Calculated properties

| crystal | space group | measured | theory | remark | result |
|---|---|---|---|---|---|
| Cu2GaInTe4 | I-4 | - | r2SCAN | - | lattice thermal conductivity along a at 300 K by the Boltzmann equation in r2SCAN 7.97 W/(m K); lattice thermal conductivity along b at 300 K by the Boltzmann equation in r2SCAN 7.97 W/(m K); lattice thermal conductivity along c at 300 K by the Boltzmann equation in r2SCAN 7.68 W/(m K); free path beyond which half of the heat is carried at 300 K by the Boltzmann equation in r2SCAN 144.2 nm; mean lattice thermal conductivity with one isotope of each element at 300 K by the Boltzmann equation in r2SCAN 7.98 W/(m K); share of the heat-carrying phonons' scattering that is by four-phonon collisions at 300 K by the Boltzmann equation in r2SCAN 14.5 % |
| scheelite strontium tungstate | - | thermal conductivity = 3.133 W/(m K) (in the basal plane, 303.15 K, laser flash diffusivity with DSC specific heat), thermal conductivity = 2.948 W/(m K) (along c, 303.15 K, laser flash diffusivity with DSC specific heat) | r2SCAN | - | lattice thermal conductivity along a at 300 K by the Boltzmann equation in r2SCAN 3.16 W/(m K); lattice thermal conductivity along b at 300 K by the Boltzmann equation in r2SCAN 3.16 W/(m K); lattice thermal conductivity along c at 300 K by the Boltzmann equation in r2SCAN 3.01 W/(m K); free path beyond which half of the heat is carried at 300 K by the Boltzmann equation in r2SCAN 19.2 nm; mean lattice thermal conductivity with one isotope of each element at 300 K by the Boltzmann equation in r2SCAN 3.13 W/(m K); share of the heat-carrying phonons' scattering that is by four-phonon collisions at 300 K by the Boltzmann equation in r2SCAN 6.1 % |
| PtSeY2 | Cmcm | - | r2SCAN | without scattering by electrons; metallic, and in good metals electrons carry most of the heat; the lattice part leaves out scattering by electrons, so may be too high | lattice thermal conductivity along a at 300 K by the Boltzmann equation in r2SCAN 5.12 W/(m K); lattice thermal conductivity along b at 300 K by the Boltzmann equation in r2SCAN 2.33 W/(m K); lattice thermal conductivity along c at 300 K by the Boltzmann equation in r2SCAN 5.45 W/(m K); mean lattice thermal conductivity with one isotope of each element at 300 K by the Boltzmann equation in r2SCAN 4.37 W/(m K); lattice thermal conductivity in its best direction at 300 K by the Boltzmann equation in r2SCAN 5.45 W/(m K) |
| CdMgSe4Zn2 | I-42m | - | r2SCAN+rVV10 | - | lattice thermal conductivity along a at 300 K by the Boltzmann equation in r2SCAN 7.31 W/(m K); lattice thermal conductivity along b at 300 K by the Boltzmann equation in r2SCAN 7.31 W/(m K); lattice thermal conductivity along c at 300 K by the Boltzmann equation in r2SCAN 6.58 W/(m K); free path beyond which half of the heat is carried at 300 K by the Boltzmann equation in r2SCAN 120.5 nm; mean lattice thermal conductivity with one isotope of each element at 300 K by the Boltzmann equation in r2SCAN 7.30 W/(m K); share of the heat-carrying phonons' scattering that is by four-phonon collisions in r2SCAN with dispersion forces at 300 K 16.4 % |